Computed values

We ran SCAN0 on a Sn atom occupying a Si lattice site in CuSiO$_3$ (copper(II) metasilicate) in Pmma (12.5% Sn doping) (remark: not the ground state) and found that its computed widest band gap in the vicinity of the Fermi level is 5.009 eV, its computed E$_{gap}$ (HOMO-LUMO) is 5.009 eV, its net spin magnetic moment per cell is 8 μB and its largest single-site spin moment (m$_{max}$) is 0.797 μB. Measurements on undoped CuSiO3 (dehydrated dioptase, R-3) find a band gap of 3.52 eV (powder, 300 K, UV-VIS reflectance). When a Co atom occupying a Ni lattice site (next to 6 Fe and 6 Ni) in Fe$_2$Ni$_7$ in P-31m (1/21 substitution) is calculated with GGA-PBEsol, the electronic DOS in a window of about ±0.4 eV centered on the Fermi energy is 1.126 states/eV per atom, the spin polarization near the Fermi level is -51.68 %, the net spin magnetic moment per cell is 29.86 μB and the largest single-site spin moment (m$_{max}$) is 2.604 μB. We ran LDA on CrIr$_2$Zn in P4/mmm (remark: doubtful: it includes the strain energy of another functional's geometry) and found that its enthalpy of formation is -0.22 eV/atom. We ran PBEsol+DMFT on a neutral Ir vacancy (next to 6 Fe and 6 Ir) in FeIr2 in P21/m (24-atom cell) and found that its maximum PM-phase persistent d-shell moment is 1.617 μB and its largest instantaneous d-electron local moment is 2.325 μB.